DFT-PBEsol gives RuCuAl4 (R-3m, no. 166) an electronic density of states near the Fermi level (within about 0.2 eV) of 0.374 states/eV per atom.
PBE+D3(BJ) predicts that P-gold(I) bromide has a formation energy per atom of -0.18 eV per atom. In experiments on it, the formation enthalpy is -14 kJ/mol (powder, 298.15 K, evaluated thermochemical table).
DFT-PBEsol predicts that body-centered cubic gold(111) surface (8.4 Å thick film) has a specific surface energy of 1.21 J/m2. Experiment gives Au (Fm-3m) a mean surface energy of 1.4 J/m² (solid-vapor).
WC predicts that CdZnS2 (P3m1) has a calculated Eg (direct) of 1.297 eV.